| formula | space group | system | lab value | theory | remark | result |
|---|---|---|---|---|---|---|
| In₄P₂AsSb | Pmm2 | O replacing P (site 3 of 3), sublattice concentration 1/8 | - | HSE06 hybrid DFT | doubtful: it includes the strain energy of another functional's geometry | substitution energy -0.48 eV |
| ordered Mg₀.₅Hg₀.₅Te(110) | I-42d | 6.8-Å-thick slab | - | HISS | - | ionization potential 6.02 eV |
| MgNi₂H₃(110) | Cmce | 6.0-Å-thick slab | - | r2SCAN+rVV10 | - | calculated band gap 0.00 eV |
| Ge₇C | R3m | neutral Ge vacancy defect (site 1 of 3), -1.6% biaxial strain in the (111) plane, 32-atom supercell | - | DFT (PBEsol) | - | largest shift of a host atom 0.526 Å |
| SrCo₃Rh₂P₂ | Cm | - | - | HSE06 hybrid DFT | - | calculated band gap 0.00 eV |
| Sn₂TiO₄ | P4₂/mbc | Ir replacing Sn, sublattice concentration 1/8 | - | DFT (PBEsol) | - | calculated gap between filled and empty levels 0.240 eV |
| Y₂MnSe₃S | R-3m | - | - | r2SCAN meta-GGA | doubtful: it includes the strain energy of another functional's geometry | energy of mixing from Y2MnS4 and Y2MnSe4 in the Fd-3m structure 3.924 meV/atom |
| Si₅CGe₄(010) | Cm | 5.6-Å-thick slab | - | r2SCAN meta-GGA | - | density of states within about 0.2 eV of the Fermi level 0.204 states/eV per atom |
| Li2In2STe3 | C2 | Sn substituting for In, 1 in 8 | - | DFT (PBEsol) | - | calculated widest gap near the Fermi level 0.514 eV; calculated gap between filled and empty levels 0.000 eV |
| In₃Ga₄AlN₈ | R3m | Pb replacing In (site 2 of 3), sublattice concentration 1/9 | - | r2SCANh | - | calculated gap between filled and empty levels 0.000 eV |
| PdIn₂ | - | thin film exposing the (111) face, film thickness ~7 Å | - | r2SCAN meta-GGA | - | calculated band gap 0.00 eV |
| barium nitride hydride | P-3m1 | - | - | SCAN | doubtful: it includes the strain energy of another functional's geometry | energy of formation -0.71 eV per atom |
| Sn₃Ge₃Se₄Te₂ | Cm | - | - | DFT (PBEsol) | - | lattice constant a 18.13 Å; lattice constant b 4.135 Å; lattice constant c 8.376 Å; density 6.196 g/cm³; mean distance to the nearest neighbour 2.772 Å; β of the conventional cell 102.2 ° |
| TbTiSi | P4/nmm | - | volume 20.44 Å³/atom (diffraction) | DFT (PBEsol) | - | volume 19.6 Å³ per atom |
| BaSrTlInI₆ | R3 | - | - | DFT-LDA | - | energy of formation -1.51 eV per atom |
| LaRhSiN | P4/nmm | - | - | SevenNet-l3i5 (machine-learned potential) | - | lowest optical phonon at the zone centre (negative if imaginary) 31.01 cm⁻¹ |
| MnIr₅ | P2/m | - | - | PET-OMat-S (machine-learned potential) | - | bulk modulus 233 GPa |
| ordered Mg₀.₅Cd₀.₅S(100) | P-4m2 | 14.2-Å-thick slab | - | r2SCAN+D4 | - | surface energy 0.66 J/m² |
| Tl₄ZrTe₄(110) | C2/m | 8.1-Å-thick slab | - | HISS+SOC | - | ionization potential 4.96 eV |
| Hf₂GaN | P6₃/mmc | - | - | r2SCAN-L | - | density of states within about 0.4 eV of the Fermi level 0.311 states/eV per atom |
| LaMnAl11 | P-1 | - | - | r2SCAN meta-GGA | - | density of states within about 0.4 eV of the Fermi level 0.444 states/eV per atom |
| RbInP | C2/m | neutral In vacancy defect, 36-atom supercell, referenced to the pure elements | - | r2SCAN meta-GGA | - | defect formation energy 2.82 eV |
| Ti₅Se₄(110) | I4/m | 20.3-Å-thick slab | - | r2SCAN+SOC | doubtful: it includes the strain energy of another functional's geometry | surface energy 0.57 J/m² |
| KGeNO | Pca21 | (100) surface, 8.6 Å film | - | DFT-LDA | doubtful: it includes the strain energy of another functional's geometry | surface energy 1.00 J/m² |